Compound & Space group & System & Functional & Volume per atom [Å^3/atom] & observed \\
\hline
Cr₃Re₃C & Fd3̄m & - & GGA-PBE & 12 & - \\
LaYAlGaO6 & R3 & - & SevenNet-0+D3(BJ) (machine-learned potential) & 11 & - \\
MoNbN₂ & P4/mmm & - & PET-OMat-S (machine-learned potential) & 11 & - \\
CsPbBr₂Cl & P4/mmm & - & SevenNet-0+D3(BJ) (machine-learned potential) & 40 & - \\
In4P3As & R3m & +1% biaxial strain in the (0001) plane & PET-OMAD-S (machine-learned potential) & 26 & - \\
Zn2InAlO5 & P63/mmc & +2% biaxial strain in the (0001) plane & WC & 12 & - \\
LiSbO₂ & P3m1 & at 4 GPa & PBE+D3(BJ) & 14 & - \\
Nb₃Ge (niobium-germanium) & Pm3̄m & - & PET-MAD-S 1.6 (machine-learned potential) & 17 & Nb3Ge (Pm-3n): volume = 17.25 Å³/atom (diffraction) \\
Rb₃TaNb₂O₉ & Cm & - & GGA-PBEsol & 13 & - \\
Li₄Co₃Si & R32 & - & GGA-PBE & 13 & - \\
NiAs-type SnCu & P63/mmc & - & r2SCAN+D3(BJ) & 18 & volume = 19.33 Å³/atom (diffraction) \\
Ga3AlSbAs3 & Cm & - & GGA-PBE & 25 & - \\
Sr2ZrTiO6 & Pmm2 & - & MACE-MPA-0 (machine-learned potential) & 14 & - \\
In₂SeS & Pmn2₁ & - & LAK & 29 & - \\
ZrVMn & Imma & - & SevenNet-0 (machine-learned potential) & 15 & - \\
InNbC₂ & P6₃mc & -1.5% biaxial strain in the (0001) plane & PET-MAD-S 1.6+D3(BJ) (machine-learned potential) & 15 & - \\
GaAlB₂P₄ & Pmm2 & - & GGA-PBE & 16 & - \\
TaNbS4 & P-6m2 & +0.8% biaxial strain in the (0001) plane & rev-vdW-DF2 & 19 & - \\
TaW₃Se₈ & Pmm2 & - & PBE+D3(BJ) & 20 & - \\
Nb₂RuIrO₈ & Cmmm & -1.5% uniaxial strain along [010] & GGA-PBE & 11 & - \\
α-tin monoxide & P4/nmm & - & LDA & 17 & volume = 17.46 Å³/atom (diffraction) \\
NaScBi₂Sb₂ & Pm & - & GGA-PBE & 28 & - \\
WMoO₆ & P4/n & - & r²SCAN & 14 & - \\
wurtzite boron arsenide & - & - & LAK & 14 & BAs (F-43m): volume = 13.63 Å³/atom (diffraction) \\